Computed values

* Li2CdSiS2Te2 in Fmm2, orthorhombic: TASK (remark: doubtful) hole mass (harmonic mean over directions) 0.675 m_e
* Pb3CdSeTe3 in Amm2, orthorhombic: HLE16 mean electronic relative permittivity 11.34, long-wavelength refractive index (mean over directions) 3.367
* tetragonal lithium metaborate: r²SCAN+D4 computed band gap 8.1 eV [measured: LiBO2 (P21/c): optical gap 7.56 eV (vacuum-UV transmission cutoff)]
* Re2FeSn3 in Cmmm: DFT-PBEsol net magnetic moment 0.4 μB per atom
* TiAlO3 in R-3, rhombohedral, -0.5% biaxial strain parallel to (0001): MACE-MPA-0 (machine-learned potential) lowest optical phonon at the zone centre (negative if imaginary) 184.8 cm⁻¹
* SrY2P in R-3m, rhombohedral, same cell size and shape as CaY2P: DFT-r2SCAN resistivity from phonons at 300 K (in the basal plane) 59.87 μΩ cm, resistivity from phonons at 300 K (along c) 229.1 μΩ cm, electron-phonon coupling constant λ 0.388, electrons' mean free path at 300 K 3.537 nm
* La3P2S in Immm, orthorhombic: DFT-HSE06 volume 27 Å³ per atom
* ScCuRhSi2 in I-4m2, tetragonal: SevenNet-l3i5 (machine-learned potential) volume 15 Å³ per atom
* AgCuIn in I4mm, tetragonal, -4.5% biaxial strain parallel to (100): DFT-r2SCAN (remark: without LO-TO splitting) highest zone-center phonon frequency 162 cm⁻¹
* HfCuIn in P63/mmc, hexagonal: r²SCAN+SOC volume 18 Å³ per atom
* wurtzite CdS in P63mc, -2.25% uniaxial strain along [1-100], other dimensions held: PET-OMAD-S (machine-learned potential) energy relative to the unstrained cell 3.276 meV/atom, uniaxial stress, positive in tension -1.899 GPa
* HfPdNi in I4mm, tetragonal: r²SCAN+rVV10 resistivity times mean free path, ρλ (in the basal plane) 8.379 10⁻¹⁶ Ω m², resistivity times mean free path, ρλ (along c) 19.21 10⁻¹⁶ Ω m²
* La3Pt6CuAu2 in C2/m: PET-OMat-S (machine-learned potential) elastic Debye temperature 151.2 K
* In3AlP3As in Cm, monoclinic, same cell size and shape as In3AlP3Sb: DFT-PBEsol lowest optical phonon at the zone centre (negative if imaginary) 52.37 cm⁻¹
* MgBeSi2As4 in I-4, tetragonal: BEEF-vdW lowest optical phonon at the zone centre (negative if imaginary) 93.05 cm⁻¹
* Sc4O4I3Br in Cm, monoclinic: HSE06+D3(BJ) computed band gap 3.1 eV
* Ag3AuSe2 in R-3c, on the lattice of Na3AuSe2: DFT-r2SCAN (remark: without LO-TO splitting) highest zone-center phonon frequency 251 cm⁻¹
* MgO2 in Pa-3, +3% uniaxial strain along [001], other dimensions held: DFT-HSE06 mean distance to the nearest neighbour 1.673 Å, shortest distance from Mg to its first shell of neighbours 2.088 Å, longest distance from Mg to its first shell of neighbours 2.138 Å
* LaIrGeN in P4/nmm, tetragonal: TM density of states within about 0.2 eV of the Fermi level 0.353 states/eV per atom
* B2PAs in P-4m2, tetragonal, P = 4 GPa: DFT-HSE06 volume 12 Å³ per atom
* LiBa2CuP2 in P-6m2, hexagonal: HSE12s computed smallest direct gap 1.141 eV
* Li2Tl2STe3 in C2, -0.5% biaxial strain in the (001) plane: DFT-r2SCAN energy relative to the unstrained cell 0.204 meV/atom, mean in-plane stress, positive in tension -0.213 GPa
* Ti3STe5 in P3m1, on the lattice of Zr3STe5: DFT-HSE06 computed band gap 0.0 eV
* Cu2ZnSiSe2Te2 in Fmm2, orthorhombic, ε_[001] = -1%, uniaxial: DFT-HSE06 computed smallest direct gap 1.099 eV, energy relative to the unstrained cell 0.357 meV/atom, uniaxial stress, positive in tension -0.472 GPa
* NaGeP in P3m1, trigonal: PET-MAD-S 1.6+D3(BJ) (machine-learned potential) bulk modulus 47 GPa
* TiCuAl4 in P4/mmm: EAM (force field) (remark: doubtful: it relaxed to a cell whose proportions differ from the given one's by over 8%) elastic constant C11 59.83 GPa, elastic constant C12 112.7 GPa, elastic constant C13 72.51 GPa, elastic constant C33 88.69 GPa, elastic constant C44 9.04 GPa
* Sr2SbSnP in P21/m, monoclinic: HISS computed band gap 1.0 eV
* CuAgGaBO4 in I-4: r²SCAN+D4 volume 10 Å³ per atom
* In2BiSbS2 in Cm, -3% uniaxial strain along [010], other dimensions held: r²SCAN+D3(BJ) mean distance to the nearest neighbour 2.631 Å, shortest distance from In to its first shell of neighbours 2.540 Å, longest distance from In to its first shell of neighbours 2.852 Å
* InAl3N2As2 in P3m1, trigonal, [1-100]–[11-20] shear strain: +3.6%: revTPSS computed band gap 0.0 eV
* Cu3SbSe4 in P-43m, cubic: DFT-r2SCAN formation energy -0.2 eV per atom [measured: Cu3SbSe4 (I-42m): formation enthalpy -178.6 kJ/mol (powder, 298 K, EMF)]
* BaSrLaRuO6 in R3, rhombohedral, [11-20] axis strained by +3%, remaining dimensions unchanged: DFT-HSE06 (remark: not the ground state; without LO-TO splitting) highest zone-center phonon frequency 723 cm⁻¹